Computed values

As1 Sb1 [P6₃/mmc] | vdW-DF3-opt1 (remark: doubtful: it includes the strain energy of another functional's geometry) | energy of formation 0.14 eV per atom
Bi1 Hf1 Mg2 O6 [R3], (0001) in-plane biaxial strain of +2.4% | PET-MAD-S 1.6 (machine-learned potential) | energy relative to the unstrained cell 12.72 meV/atom | mean in-plane stress, positive in tension 7.070 GPa
Co1 Pd6 Ta1 [P6̄m2], fixed TaNbPd₆ cell | r²SCAN (remark: doubtful: the run may have ended in a false, metastable or unconverged electronic or spin state) | density of states within about 0.2 eV of the Fermi level 0.562 states/eV per atom | spin polarisation near the Fermi level -38.66 %
Mo1 Ti1 [Fd3̄m] | OFR2 | volume 15.7 Å³ per atom
Cl2 H10 N2 O4 Si3 [P1̄] | rVV10 (remark: doubtful) | hole mass (harmonic mean over directions) 3.993 m_e
Rb2PbBr4 [C2/m], on the lattice of Rb2PbI4 | r²SCAN | mean distance to the nearest neighbour 3.188 Å | mean distance from the Br site to its first shell of neighbours 3.117 Å
O6 Pb1 Sr1 Te1 [P312] | PBEsol | elastic Debye temperature 334.6 K
ordered Ta₀.₃Nb₀.₇ [C2/m], (010) in-plane biaxial strain of +0.5% | r²SCAN | longest distance from Ta to its first shell of neighbours 2.899 Å | strain normal to the (010) plane -0.602 %
half-Heusler ScAuSn [F4̄3m] | PET-MAD-S 1.6 (machine-learned potential) | volume 22.5 Å³ per atom [experiment: volume 22.04 Å³/atom (diffraction)]
Cd3 S2 Se4 Zn3 [Pm] | Stillinger-Weber (force field) | volume 24.1 Å³ per atom
Al4 As3 Ga1 N2 [I4̄m2] | PET-MAD-S 1.6 (machine-learned potential) | bulk modulus 101 GPa
Br3 Ga2 P3 Si2, 2D slab | PBEsol (remark: doubtful) | electron affinity 3.94 eV
C2 Cr1 N2 Nb3 [P3m1], non-spin-polarized | PBEsol | volume 10.1 Å³ per atom
C1 Hf10 Si6 [P3̄1m] | r²SCAN | volume 17.2 Å³ per atom
Zr4NbCN4 [R3m], +2.4% biaxial strain in the (0001) plane | PBEsol | calculated band gap 0.00 eV
Ag1 Pd2 Sr2 [C2/c] | HSE06 | energy of formation -0.61 eV per atom
Ag3 Cu2 Lu6 Zn1 [I4mm] | PBEsol | lowest optical phonon at the zone centre (negative if imaginary) 50.35 cm⁻¹
Al2 Cd1 Cu4 Te8 Zn1 [Amm2], (001) in-plane biaxial strain of +0.5% | SevenNet-0 (machine-learned potential) | energy relative to the unstrained cell 0.144 meV/atom | mean in-plane stress, positive in tension 0.165 GPa
Lu1 O6 Ru1 Sr2 [P4/mmm] | HSE06 (remark: not the ground state) | calculated band gap 0.00 eV
In4 Mn3 Pd1 Y2 [P4̄m2] | PET-OMat-S (machine-learned potential) (remark: doubtful: the cell is unstable against strain in DFT) | elastic constant C11 67.98 GPa | elastic constant C12 73.79 GPa | elastic constant C13 63.03 GPa | elastic constant C33 97.63 GPa | elastic constant C44 9.50 GPa
As2 S3 [P1̄], (001) in-plane biaxial strain of +1% | HSE06+D3 | calculated smallest direct gap 3.081 eV | energy relative to the unstrained cell 0.804 meV/atom | mean in-plane stress, positive in tension 0.507 GPa [experiment: unstrained As2 S3 (phase not stated): smallest direct gap 2.8 eV (single crystal, absorption)]
RhAgNiAl5 [P3m1] | HSE06 | volume 15.2 Å³ per atom
Co1 Pd3 Ru2 [R32] | PBEsol | calculated band gap 0.00 eV
Cu2HgSnS4 [I-4] | HSE06 | calculated smallest direct gap 0.695 eV [experiment: Cu2HgSnS4 (I-42m): band gap 0.83 eV (powder, UV/Vis/NIR diffuse reflectance)]
Co3 Pt1 [P6̄m2] | r2SCAN+rVV10 | volume 12.1 Å³ per atom
2H-CuAlO2 [P63/mmc] | PET-OMAD-S (machine-learned potential) | volume 9.9 Å³ per atom [experiment: volume 9.99 Å³/atom (diffraction)]
Bi1 In1 O8 Sb2 [I4̄] | HSE06 | calculated smallest direct gap 3.627 eV | hole mass (harmonic mean over directions) 1.707 m_e
Cr4Fe [I4/m] | MACE-MPA-0 (machine-learned potential) | lowest optical phonon at the zone centre (negative if imaginary) 133.2 cm⁻¹
Au1 Y2 Zn3 [P4mm] | HSE06 | lowest optical phonon at the zone centre (negative if imaginary) 62.69 cm⁻¹
La4 Ni1 Pt3 Sn2 [Cm], (010) in-plane biaxial strain of +2% | LDA (VWN) | calculated band gap 0.00 eV
C1 Na4 Se1 Sr1 [P6̄m2] | r2SCAN+rVV10 | density of states within about 0.2 eV of the Fermi level 0.190 states/eV per atom
CuAu-ordered In₀.₅Al₀.₅As [P4̄m2], at 2 GPa | PBEsol | hole mass (harmonic mean over directions) 0.132 m_e